[r2SCAN meta-GGA] Sr2NiTeO6 (space group I4/m), neutral H interstitial, 30-atom cell: net spin moment of the cell = 5.094 μB, largest spin moment on one atom = 1.594 μB
[PET-MAD-S 1.6 (machine-learned potential)] InAlPSb (11-20) surface (space group P3m1), t_film = 8.5 Å: surface energy = 0.35 J/m²
[PBE+D3(BJ)] Au3In (100) surface (space group Pmmn), t_film = 4.7 Å: work function = 4.53 eV
[SCAN] Li4Au2SiSn (space group R3m), neutral gold monovacancy (11-fold site), supercell size: 32 atoms, reference: pure elements (remark: doubtful: it includes the strain energy of another functional's geometry): defect formation energy = 2.31 eV
[r2SCAN+rVV10] SnGePCl (space group Pmn2_1), atomically thin sheet, 1-layer-thick film (remark: doubtful: it includes the strain energy of another functional's geometry): energy of formation = -0.27 eV per atom
[DFT (PBEsol)] C54 TiGe2 (010) surface, t_film = 10.8 Å: calculated band gap = 0.00 eV [experimental value: bulk TiGe2 (Fddd): band gap 0 eV (metallic, no gap)]
[GFN1-xTB (tight binding)] Si4Ge3C (space group P-43m), neutral Si-on-C antisite, 32-atom cell: density of states within about 0.4 eV of the Fermi level = 0.097 states/eV per atom
[DFT (PBEsol)] InAl6P5As2 (space group Imm2), Ge substituting for P (site 2 of 5), 10% Ge: lattice constant a = 3.941 Å, lattice constant b = 3.944 Å, lattice constant c = 39.69 Å, mean distance from the doped site to its 4 nearest neighbours = 2.461 Å, change in volume per atom = 1.123 %
[SevenNet-l3i5 (machine-learned potential)] Ag3Pb (space group Fm-3m): volume = 20.9 Å³ per atom
[PET-MAD-S 1.6+D3(BJ) (machine-learned potential)] Si2Se3S (space group P1): volume = 27.3 Å³ per atom
[DFT (PBE)] δ′-Ti2N (space group I41/amd) (remark: doubtful: it includes the strain energy of another functional's geometry): energy of formation = -1.32 eV per atom [experimental value: Ti2N (P42/mnm): formation enthalpy -397.4 kJ/mol (handbook value quoted as experimental)]
[DFT (PBEsol)] hcp Cu (0001) surface (space group P6_3/mmc), t_film = 8.3 Å: work function = 4.97 eV [experimental value: Cu (Fm-3m): work function 4.48 eV (clean surface)]
[DFT (PBE)] MgAl3 (space group Cmmm), silicon at the aluminum position (next to 8 Al and 4 Mg), 1/24 substitution (remark: doubtful: it includes the strain energy of another functional's geometry): substitution energy = 0.40 eV
[r2SCAN+rVV10] TaGeC2 (10-10) surface (space group P6_3mc), t_film = 11.3 Å: work function = 4.77 eV
[r2SCAN meta-GGA] InGaS3 (space group C2/m): mean electron mass = 0.15 electron masses
[r2SCAN meta-GGA] SnSe2 (space group I-42d): calculated smallest direct gap = 1.697 eV [experimental value: SnSe2 (P-3m1): smallest direct gap 1.62 eV (optical measurement)]